Q: What does r2SCAN give for C14 zirconium dialuminide (P = 4.5 GPa)?
A: The volume is 17 Å³ per atom.

Q: What does PBE give for Mn₂Ni₂N (Cmmm)?
A: The magnetic moment is 1.2 μB per atom.

Task: estimate the MACE-MPA-0 (machine-learned potential) result for VNb₂TaO₈ (Pm).
Answer: bulk modulus 151 GPa

Task: estimate the PBE result for rock-salt ScN (Fm-3m).
Answer: density of states within about 0.2 eV of the Fermi level 0.022 states/eV per atom, shear modulus (Hill average) 155.8 GPa, Young's modulus (Hill average) 370.9 GPa, elastic constant C11 389.3 GPa, elastic constant C12 105.0 GPa and elastic constant C44 165.5 GPa

Q: What does PBEsol give for HfNbN₂ (P-6m2)?
A: The formation energy is -1.6 eV per atom.

Task: estimate the PBE result for V₁₁CrB₈ (P2/m).
Answer: magnetic moment 0.0 μB per atom

Task: estimate the LDA result for Mg8S3Se3Te2 (P3m1).
Answer: electron effective mass 0.21 electron masses

Task: estimate the PET-MAD-S 1.6+D3(BJ) (machine-learned potential) result for MgCdHg₂Te₄ (Pmm2) (uniaxial strain ∥ [001]: +1.5%).
Answer: volume 34 Å³ per atom

Q: What does PBEsol give for Sr2TiPbO6 (P4/mmm) (at 2.5 GPa)?
A: The lattice constant a is 5.693 Å, the lattice constant c is 4.062 Å, the density is 6.638 g/cm³, the mean distance to the nearest neighbour is 2.138 Å, the shortest distance from Pb to its first shell of neighbours is 2.031 Å and the longest distance from Pb to its first shell of neighbours is 2.106 Å.

Q: What does PET-OMat-S (machine-learned potential) give for Cd₃SeTe₂ (Immm)?
A: The volume is 27 Å³ per atom.

Task: estimate the PET-OMat-S (machine-learned potential) result for ordered In₀.₅Al₀.₅N (R-3m).
Answer: bulk modulus 189 GPa

Task: estimate the r2SCAN result for spinel Y2CdS4 (Fd-3m) (at 1 GPa).
Answer: lowest optical phonon at the zone centre (negative if imaginary) 58.68 cm⁻¹, mean electronic relative permittivity 5.552, long-wavelength refractive index (mean over directions) 2.356 and birefringence (extraordinary less ordinary index) 0.000

Q: What does PET-MAD-S 1.6 (machine-learned potential) give for CsScBr₂Cl (P4/mmm) ((110) plane strained biaxially by +2.25%, remaining dimensions unchanged)?
A: The energy relative to the unstrained cell is 6.891 meV/atom and the mean in-plane stress, positive in tension is 1.524 GPa.

Q: What does WC give for wurtzite AlN (P63mc)?
A: The volume is 11 Å³ per atom.
Measurements on it find a volume of 10.43 Å³/atom (diffraction).

Q: What does r2SCAN give for InBGaAl₂As₅ (R3m)?
A: The computed band gap is 0.0 eV.

Task: estimate the PBEsol result for Ag2AlBC2 (P-6m2) (at 2 GPa).
Answer: lattice constant a 3.100 Å, lattice constant c 8.437 Å, density 6.564 g/cm³, mean distance to the nearest neighbour 2.094 Å and mean distance from the Ag site to its 18 nearest neighbours 2.878 Å

Q: What does r2SCAN give for VN (vanadium mononitride) (Fm-3m)?
A: The density of states within about 0.2 eV of the Fermi level is 0.848 states/eV per atom and the mean Fermi velocity is 4.320 10⁵ m/s.

Q: What does MACE-MPA-0 (machine-learned potential) give for ordered In₀.₆Ga₀.₄Sb (R3m) ((0001) biaxial strain, ε = +0.75%)?
A: The energy relative to the unstrained cell is 1.063 meV/atom and the mean in-plane stress, positive in tension is 0.670 GPa.

Q: What does r2SCAN give for CdGa₂SnO₆ (P-6m2) (keeping the CdIn₂SnO₆ lattice)?
A: The density of states within about 0.2 eV of the Fermi level is 0.085 states/eV per atom.

Q: What does HSE06 give for a 2D slab of InSbSe₃ (keeping the BiSbSe₃ lattice) (remark: doubtful)?
A: The electron affinity is 4.6 eV.

Task: estimate the rigid-ion Morse (force field) result for ordered Ge₀.₂₅Si₀.₇₅O₂ (Cmmm) ((010) biaxial strain, ε = -1.5%).
Answer: volume 8 Å³ per atom

Task: estimate the PBE0 result for KNbO3 (Pm-3m) (on the lattice of AgNbO3).
Answer: computed band gap 3.7 eV

Task: estimate the PBE result for VCrH (Cm).
Answer: shortest distance from Cr to its first shell of neighbours 1.757 Å and longest distance from Cr to its first shell of neighbours 1.757 Å

Q: What does WC give for ZrSb₂ (zirconium diantimonide) (Fddd)?
A: The density of states within about 0.2 eV of the Fermi level is 0.672 states/eV per atom.

Q: What does HSE06@PBE give for a 2D slab of WMo₃SSe₇ (in-plane strain: +1%, biaxial)?
A: The computed band gap is 1.9 eV.

Task: estimate the PBE result for CrFeO₃ (R32) ((11-20) biaxial strain, ε = +1.5%).
Answer: lattice constant a 5.060 Å, lattice constant c 13.88 Å, density 5.120 g/cm³, mean distance to the nearest neighbour 1.957 Å, shortest distance from Cr to its first shell of neighbours 1.948 Å and longest distance from Cr to its first shell of neighbours 2.051 Å
As measured, unstrained CrFeO3 (R-3c) has a density of 5 g/cm³.

Task: estimate the MACE-MPA-0 (machine-learned potential) result for Y₃AlO₆ (R3) (remark: without LO-TO splitting).
Answer: highest zone-center phonon 613 cm⁻¹

Q: What does PBE give for WVO₄ (Pmma) (uniaxial strain ∥ [100]: +0.5%)?
A: The magnetic moment is 0.2 μB per atom.

Q: What does PBEsol give for TiTaN2 (P4/mmm) (+2% biaxial strain in the (001) plane)?
A: The volume is 10 Å³ per atom.

Task: estimate the MACE-MPA-0 (machine-learned potential) result for In₃PAsSb (Cm) ((001) biaxial strain, ε = -2.4%).
Answer: volume 30 Å³ per atom

Q: What does PBE give for CsRbHfF₆ (P3m1) (uniaxial strain ∥ [11-20]: +1%)?
A: The computed band gap is 7.1 eV.

Task: estimate the PBE+D3(BJ) result for InGaO₃ (R32) ((0001) plane strained biaxially by -2.25%, remaining dimensions unchanged).
Answer: electron effective mass 0.19 electron masses